Calculated properties

Sr₂CaInN in P4/mmm, Pb_{Sr}, 1 in 16
functional: r2SCAN meta-GGA
lattice constant a: 5.318 Å
lattice constant c: 4.836 Å
mean distance from the doped site to its 2 nearest neighbours: 2.815 Å
change in volume per atom: -1.209 %

Ti₂InS in R3m, Se_{S}, 1 in 7
functional: r2SCAN meta-GGA
lattice constant a: 3.379 Å
lattice constant c: 21.73 Å
mean distance from the doped site to its 6 nearest neighbours: 2.463 Å
change in volume per atom: 1.266 %

Hf₄CN in Cmmm, W_{Hf} (next to 2 C and 1 N), 1 in 16
functional: r2SCAN meta-GGA
lattice constant a: 7.564 Å
lattice constant b: 7.497 Å
lattice constant c: 3.268 Å
mean distance from the doped site to its 3 nearest neighbours: 2.165 Å
change in volume per atom: -1.761 %

MAX-phase Ta₂GaC
functional: r2SCAN meta-GGA
lattice constant a: 3.107 Å
lattice constant c: 13.56 Å
experiment: a = 3.104, c = 13.57 Å (cell quoted from ICSD 617926)

Y2HfIr3 in P4/mmm, Ag substituting for Ir (12-fold site), 1 in 27
functional: r2SCAN meta-GGA
lattice constant a: 3.266 Å
lattice constant c: 10.79 Å
mean distance from the doped site to its 12 nearest neighbours: 3.077 Å
change in volume per atom: 0.480 %

c-BAs, Au_{B}, 1 in 27
functional: r2SCAN meta-GGA
lattice constant a: 4.826 Å
mean distance from the doped site to its 4 nearest neighbours: 2.359 Å
change in volume per atom: 2.649 %

Na₃LuCl₆ in R3
functional: r2SCAN meta-GGA
lattice constant a: 6.898 Å
lattice constant c: 18.57 Å

TaNbCr₃Co in P2/m
functional: GGA-PBEsol
lattice constant a: 4.902 Å
lattice constant b: 4.725 Å
lattice constant c: 6.808 Å
density: 10.31 g/cm³
mean distance to the nearest neighbour: 2.511 Å
mean distance from Co to its 6 nearest neighbours: 2.451 Å

Cd₃Zn₂SeS₄ in Cm
functional: GGA-PBEsol
lattice constant a: 6.939 Å
lattice constant b: 4.012 Å
lattice constant c: 16.76 Å
density: 4.850 g/cm³
mean distance to the nearest neighbour: 2.414 Å
mean distance from S to its 4 nearest neighbours: 2.443 Å

rhombohedral double perovskite Ba₂BiTaO₆
functional: r2SCAN meta-GGA
lattice constant a: 6.096 Å
lattice constant c: 14.71 Å

KLiHgF₆ in P312
functional: r2SCAN meta-GGA
lattice constant a: 5.370 Å
lattice constant c: 5.792 Å
density: 4.140 g/cm³
mean distance to the nearest neighbour: 2.093 Å
shortest distance between two atoms: 2.014 Å

Ti₂Cu in Fmmm
functional: r2SCAN meta-GGA
lattice constant a: 4.133 Å
lattice constant b: 4.135 Å
lattice constant c: 10.70 Å
density: 5.783 g/cm³
mean distance to the nearest neighbour: 2.693 Å
mean distance from Cu to its 12 nearest neighbours: 2.770 Å